DFT results

| formula | space group | case | functional | atomic volume [Å³/atom] | measured |
|---|---|---|---|---|---|
| barium iron tantalate | P4/mmm, tetragonal | - | MACE-MPA-0 (machine-learned potential) | 13.9 | - |
| cotunnite titanium(IV) oxide | - | - | PBEsol | 8.3 | TiO2 (P42/mnm): volume 10.41 Å³/atom (diffraction) |
| Ga2PbCeO6 | R32, rhombohedral | [0001] axis strained uniaxially by -2.25% | MACE-MPA-0 (machine-learned potential) | 12.0 | - |
| cubic europium(II) titanate | - | +2.4% (110) biaxial strain | SevenNet-0 (machine-learned potential) | 12.6 | unstrained EuTiO3 (Pm-3m): volume 11.91 Å³/atom (diffraction) |
| iron monoxide | Fm-3m, cubic | - | WC | 9.6 | volume 10.12 Å³/atom (298 K, diffraction) |
| PdZrTe2S2 | P2/m, monoclinic | - | PET-OMat-S (machine-learned potential) | 24.2 | - |
| Cu7MnSb4 | Amm2, orthorhombic | - | PBE | 16.8 | - |
| TiZrCaBaO6 | F-43m, cubic | - | MACE-MPA-0 (machine-learned potential) | 13.6 | - |
| RuCuBaAs2 | I-4m2, tetragonal | [001] axis strained uniaxially by +1% | PBE | 21.7 | - |
| B2 cobalt monoaluminide | Pm-3m, cubic | - | r2SCAN | 11.2 | - |
| NbTiC2 | R-3m, rhombohedral | - | PBEsol | 10.5 | - |
| MnCd3S4 | Pmm2, orthorhombic | - | r2SCAN | 24.4 | - |
| GeSiN2O | P2_1, monoclinic | -1.5% (100) biaxial strain | PBE | 12.9 | - |
| NbTaLi2O6 | R3, rhombohedral | [1-100] axis strained uniaxially by +1.6% | PBEsol | 10.6 | - |
| NaH2P3O9 | P-1, triclinic | - | PBEsol | 10.2 | - |
| MoTaS4 | Pm, monoclinic | - | PBE+D3(BJ) | 17.8 | - |
| SnMn3Sr6O14 | Amm2, orthorhombic | - | PBE+U | 13.2 | - |
| WGa3Al3O12 | R3, rhombohedral | - | optB86b-vdW | 9.7 | - |
| titanium monoaluminide | P4/nmm, tetragonal | [100] axis strained uniaxially by -1% | vdW-DF-cx | 16.3 | - |
| AlIn6P2As5 | Cm, monoclinic | - | PET-OMat-S (machine-learned potential) | 27.8 | - |
| elemental lead | Fm-3m, cubic | - | PBEsol | 29.8 | volume 30.33 Å³/atom (diffraction) |
| alpha-germanium(II) telluride | - | - | r2SCAN | 28.0 | GeTe (Fm-3m): volume 26.81 Å³/atom (diffraction) |
| filled skutterudite Fe4SmP12 | - | - | PBE | 13.9 | - |
| Ga2Cu9Au | P3m1, trigonal | +0.8% (0001) biaxial strain | PBE | 13.6 | - |
| aluminium arsenide | - | -2% (001) biaxial strain | PBE | 23.0 | unstrained AlAs (F-43m): volume 22.67 Å³/atom (diffraction) |
| In2NiCu3Ag2 | R3m, rhombohedral | under 3 GPa pressure | PBE | 15.4 | - |
| Ta2AlLuO8 | P2, monoclinic | - | PBE | 11.5 | - |
| GeSi2O6 | C2 | -1.2% uniaxial strain along [100] | rigid-ion Morse (force field) | 13.6 | - |
| Sn2GeSTe2 | P3m1, trigonal | - | PET-MAD-S 1.6 (machine-learned potential) | 29.0 | - |
| NiCoZrSi2 | I-4m2, tetragonal | - | PBEsol | 13.3 | - |
| SnCSi6 | P-42m, tetragonal | -1% (001) biaxial strain | GFN1-xTB (tight binding) | 19.6 | - |
| C15 HfV2 | Fd-3m | - | PBE | 16.3 | volume 16.97 Å³/atom (diffraction) |